DFT results

Crystal	Space group	System	Method	Remark	Result	measured
tetragonal K2PdPbO4	I-4m2	-	PBE	-	enthalpy of formation -0.89 eV/atom	-
β-ZnP2O6	-	uniaxially strained by +2% along [100], zero transverse strain	PBEsol	-	directionally averaged hole effective mass (harmonic mean) 5.186 mₑ; E_strain 0.991 meV/atom; axial stress under uniaxial loading (tensile positive) 1.625 GPa	-
monoclinic GaAlO3	Cm	under uniaxial strain of +2% in the [001] direction	PET-MAD-S 1.6 (machine-learned potential)	-	E_strain 3.355 meV/atom; axial stress under uniaxial loading (tensile positive) 5.477 GPa	-
rhombohedral Pd3Ag3Sn2	R-3m	-	PET-OMat-S (machine-learned potential)	without LO-TO splitting	maximum zone-center phonon frequency (no LO-TO splitting) 170 cm^-1	-
Be2NiCdAl2	Pm	at 12 GPa	PBEsol	-	V/N 12.5 Å³ per atom	-
hexagonal MnB2	P6/mmm	biaxial ε∥ = +3%, (0001) plane	PBEsol	-	density of states N(E) averaged over approximately EF ± 0.4 eV 0.252 states/eV per atom; max. atomic spin moment ms 2.177 μB; E_strain 25.69 meV/atom; avg. in-plane stress (+ = tension) 17.89 GPa	unstrained MnB2 (P6/mmm): ordered moment = 2.6 μB (powder, for Mn, neutron diffraction)
monoclinic InGa2AlSe6	Cm	-	PBEsol	-	enthalpy of formation -0.53 eV/atom	-
rhombohedral B2CS	R3m	biaxial ε∥ = -2.4%, (11-20) plane	PET-MAD-S 1.6 (machine-learned potential)	-	V/N 8.7 Å³ per atom	-
trigonal In4Te2SeS	P3m1	-	HSE06@PBE	-	calculated bandgap energy 0.47 eV	-
trigonal In3PAs2	P3m1	-	PBEsol	doubtful	C44 23.59 GPa; Voigt-Reuss-Hill Poisson ratio ν_VRH 0.312; empirical Vickers hardness estimate 3.820 GPa; longitudinal sound speed in the polycrystalline material 4.169 km s⁻¹; isotropic aggregate VS 2.178 km s⁻¹; Debye temperature from elastic constants 241.0 K	-
trigonal InAlNSb	P3m1	-	PBE+D3(BJ)	-	compression modulus 69 GPa	-
cubic BaI2	Fm-3m	-	PBE	-	lowest zone-centre optic mode frequency (negative when imaginary) 70.84 cm^-1; average electronic part of the relative permittivity 3.765; directionally averaged long-wavelength refractive index 1.940; Δn (ne − no) 0.000	-
rhombohedral MoAsI	R3m	under uniaxial strain of -1% in the [1-100] direction	PBE+D3(BJ)	-	V/N 21.1 Å³ per atom	-
trigonal InAl5Sb6	P3m1	-	MACE-MPA-0+D3(BJ) (machine-learned potential)	-	enthalpy of formation -0.07 eV/atom	-
tetragonal Mg2ScNbO6	P4/mmm	-	PBE	-	electron effective mass m* 0.30 mₑ	-
monoclinic Sn4Se5S3	Cm	-	r2SCAN+D3(BJ)	doubtful: it includes the strain energy of another functional's geometry	enthalpy of formation -0.49 eV/atom	-